Calculated properties

crystal	space group	system	method	remark	result	experiment
double perovskite Sr2YTaO6	-	-	PBE0	of the electrons alone, at long wavelengths	refractive index n 1.96; optical birefringence 0.00889	-
anatase (TiO2)	-	-	PBEsol, harmonic, on the crystal relaxed again in that	without LO-TO splitting	highest optical phonon frequency at Γ 618 cm-1	highest zone-centre phonon 639 cm⁻¹ (anatase, powder, Raman)
rock salt LaSb	-	-	HSE06+D3	-	calculated bandgap 0.00 eV	band gap 0 eV (NaCl type, a metal, no gap)
BeAl2O4	Pnma	-	optB88-vdW	-	cell volume per atom 8.3 Å^3/atom	volume 8.14 Å³/atom (diffraction)
monoclinic Tl2Te	C2/c, #15	-	revPBE+D3	-	formation enthalpy -0.26 eV per atom	formation enthalpy -80.3 kJ/mol (298 K)
monoclinic Cs2Hg3I8	Cm, #8	using the r2SCAN-rVV10 relaxed structure	evGW0	-	calculated bandgap 3.53 eV	-
half-Heusler HoNiSb	-	-	BLYP	-	formation enthalpy -0.87 eV per atom	-
rock salt EuO	-	-	B3LYP	-	local spin moment on Eu 6.78 Bohr magnetons	ordered moment 6.9 μB (rock salt, for Eu)
orthorhombic LuNiC2	Amm2, #38	-	revPBE+D3	-	cell volume per atom 11.2 Å^3/atom	-
wolframite-type ZnWO4	-	-	RPBE	it relaxed far from the starting structure	rigidity modulus μ of the isotropic aggregate 17.0 GPa; E (polycrystalline average) 42.0 GPa; isotropic transverse contraction ratio 0.239; second-order elastic constant C11 134 GPa; second-order elastic constant C12 1.9 GPa; second-order elastic constant C13 56.3 GPa	-
tetragonal BaCuSF	P4/nmm, #129	-	PBE	-	calculated minimum vertical gap between the valence and conduction bands 1.61 eV	band gap 3.2 eV (optical measurement)
cubic LaTi2Al20	Fd-3m, #227	-	AM05	-	longitudinal sound velocity 7.43 km/s; vT 4.52 km/s; Debye temp. 577 K	-
orthorhombic Re2P	Pnma, #62	-	BLYP	-	formation enthalpy -0.11 eV per atom	-
orthorhombic BaDy2CuO5	Pnma, #62	-	r2SCAN0	-	cell volume per atom 13.4 Å^3/atom	volume 13.81 Å³/atom (diffraction)
inverse spinel NiFe2O4	Imma, #74	-	r2SCANh	-	length of lattice vector a 5.895 Å; unit cell dimension b 5.878 Å; c-axis length 8.275 Å	-
crednerite CuMnO2	-	-	SCAN, Reuss's bound, as under hydrostatic pressure	-	bulk elastic modulus 113 GPa	bulk modulus 116 GPa (monoclinic distorted delafossite, powder, synchrotron XRD in diamond anvil cell)